First-principles data

Ti3C2Si MAX phase (at 6 GPa) was studied in DFT-HSE06, where its volume equals 11.5 Å³ per atom. In the lab, Ti3C2Si (P63/mmc) at ambient pressure shows a volume of 11.89 Å³/atom (diffraction).
orthorhombic Ta2Co2AlAs (space group Ama2, No. 40) was studied in DFT-PBEsol, where its volume equals 15.2 Å³ per atom.
Within DFT-HSE06, orthorhombic Sr2AuAl (space group Amm2, No. 38) is found to have a volume of 32.3 Å³ per atom.
Within DFT-HSE06, Mg2YAsO6 (space group R3) (R3 order with 100% unlike pairs) is found to have a volume of 10.8 Å³ per atom.
monoclinic Y8CoAg2 (space group C2/m, No. 12) was studied in DFT-PBEsol, where its volume equals 25.5 Å³ per atom.
AsCl5 (space group C2/m) (at 2 GPa) was studied in PET-OMAD-S+D3(BJ) (machine-learned potential), where its volume equals 22.4 Å³ per atom.
Mg2HfPb (space group P4/mmm) was studied in MS2, where its volume equals 21.4 Å³ per atom.
Fe3Ir (space group P63/mmc) (+3% biaxial strain in the (0001) plane) was studied in DFT-PBEsol, where its volume equals 11.4 Å³ per atom.
Within rVV10, rhombohedral CS2 (space group R-3c, No. 167) (at 1 GPa) is found to have a volume of 23.0 Å³ per atom.
Within DFT-PBEsol, orthorhombic AgPSe (space group Pnma, No. 62) (+0.8% biaxial strain in the (001) plane) is found to have a volume of 22.2 Å³ per atom.
Within PET-OMat-S (machine-learned potential), orthorhombic Mn2Fe2Pd3 (space group Imm2, No. 44) is found to have a volume of 13.5 Å³ per atom.
PdAu2Zn2 (space group R-3m) was studied in r2SCAN+SOC, where its volume equals 15.4 Å³ per atom.
TaNbW6S12Se4 (space group Imm2) was studied in rVV10, where its volume equals 19.6 Å³ per atom.
rhombohedral La2MoWN6 (space group R3, No. 146) was studied in PET-OMat-S (machine-learned potential), where its volume equals 13.2 Å³ per atom.
Within DFT-r2SCAN, trigonal SiSn (space group P-3m1, No. 164) (-2% uniaxial strain along [11-20]) is found to have a volume of 26.8 Å³ per atom.
orthorhombic BaSrGe4O6 (space group Amm2, No. 38) was studied in DFT-PBEsol, where its volume equals 17.0 Å³ per atom.